Computed values

- Al2Ga5InAs8 (C2), under 3 GPa: DFT (r2SCAN) V/N 22.6 Å3/atom
- Mg3Ni6V2Ta (Cmmm): PET-OMat-S (machine-learned potential) Hill shear modulus 53.44 GPa, aggregate Young's modulus Y (VRH) 139.7 GPa, VRH Poisson's ratio 0.307, polycrystalline longitudinal sound velocity 5.112 km s⁻¹, vt (polycrystal) 2.698 km s⁻¹, Debye temperature from elastic wave velocities 378.6 K
- ordered Mg0.25Zn0.75O (Pm), -1.5% axial strain in the [001] direction: PET-OMat-S (machine-learned potential) strain energy per atom 1.040 meV per atom, tension-positive uniaxial stress -1.779 GPa
- ZrCoZn5 (P4/mmm): hybrid DFT (HSE06) (remark: doubtful: it includes the strain energy of another functional's geometry) formation energy per atom -0.03 eV/atom
- Ni2Mg2Si3 (C2/m), under 2 GPa: DFT-PBEsol V/N 13.7 Å3/atom
- LaGeTaO6 (P42nm): hybrid DFT (HSE06) calculated band-gap energy 4.30 eV
- FeNi3 (I4/mmm), using the Ni3Al cell parameters: DFT (r2SCAN) calculated band-gap energy 0.00 eV
- CrTa11 (Cmmm): MACE-MPA-0 (machine-learned potential) Hill shear modulus 45.36 GPa, aggregate Young's modulus Y (VRH) 126.9 GPa, VRH Poisson's ratio 0.399, polycrystalline longitudinal sound velocity 4.103 km s⁻¹, vt (polycrystal) 1.682 km s⁻¹, Debye temperature from elastic wave velocities 217.8 K
- Cd2Si2PAs3 (C2), P1-type order, 67% pairs of dissimilar atoms: DFT-PBEsol energy per atom referenced to the C2 atomic arrangement -0.006 meV per atom
- C11H7N (P21), under 6 GPa: HSE06+D3 calculated lowest direct bandgap 3.158 eV
- BiNa5O5 (C2/m): DFT (r2SCAN) calculated density 4.446 g/cc, mean nearest-neighbour (NN) spacing 2.206 angstrom, length of lattice vector a 10.82 angstrom, lattice parameter b 4.527 angstrom, unit-cell parameter c 6.498 angstrom, β (conventional cell) 108.6 deg
- PdCo2Pt (P3m1), using the FeCo2Pd cell parameters: DFT (r2SCAN) density of states within about 0.2 eV of the Fermi energy 0.717 states/eV per atom, mean magnitude of the group velocity on the Fermi surface 4.337 10⁵ m/s, spin polarization P close to the Fermi level -57.27 %, highest spin magnetic moment among all atomic sites 2.038 μ_B, orbital magnetic moment μL of the most magnetic species 0.090 μ_B
- C12H12Cl4N2Pd (P-1): vdW-DF3-opt2 average electron effective mass 1.01 m0
- Ir6CrHf (P4/mmm): r2SCAN-L magnetization M 0.10 Bohr magnetons per atom
- Ag9Cu3Sn4 (Pm), -4.5% biaxial strain in the (010) plane, other dimensions held: DFT-PBEsol calculated band-gap energy 0.00 eV
- Cd5MgS6 (C222): DFT-PBEsol length of lattice vector a 5.804 angstrom, lattice parameter b 17.40 angstrom, unit-cell parameter c 5.800 angstrom, calculated density 4.417 g/cc, mean nearest-neighbour (NN) spacing 2.492 angstrom
- InAgAuCo (I-4m2), under 6 GPa: DFT-PBEsol density of states within about 0.4 eV of the Fermi energy 0.761 states/eV per atom, highest spin magnetic moment among all atomic sites 1.097 μ_B
- Al5CuCo4 (R-3m), +3% biaxial strain in (0001), no Poisson relaxation: DFT (r2SCAN) density of states within about 0.2 eV of the Fermi energy 0.613 states/eV per atom, strain energy per atom 27.92 meV per atom, ⟨σ∥⟩ (tension positive) 12.01 GPa
- ordered ZrS1.5Se0.5 (Fmm2), under 16 GPa: vdW-DF-cx density of states within about 0.2 eV of the Fermi energy 0.439 states/eV per atom
- α-NiS (P63/mmc), -2.25% (0001) biaxial strain: rSCAN (remark: doubtful) mean magnitude of the group velocity on the Fermi surface 3.570 10⁵ m/s
- Sn2Hg5S7 (C2/m), under 2 GPa: DFT-PBEsol density of states within about 0.4 eV of the Fermi energy 0.234 states/eV per atom
- BiCuRb2Cs3Sb (R3m), under 2 GPa: GLLB-SC calculated band-gap energy 2.70 eV
- CuCNS (P63mc): hybrid DFT (HSE06) calculated band-gap energy 3.49 eV; vs measured: band gap 3.6 eV
- CrN (I4/mmm): WC density of states within about 0.4 eV of the Fermi energy 0.746 states/eV per atom, highest spin magnetic moment among all atomic sites 2.270 μ_B; vs measured: CrN (phase not stated): ordered moment 2.4 μB (for Cr, 77 K)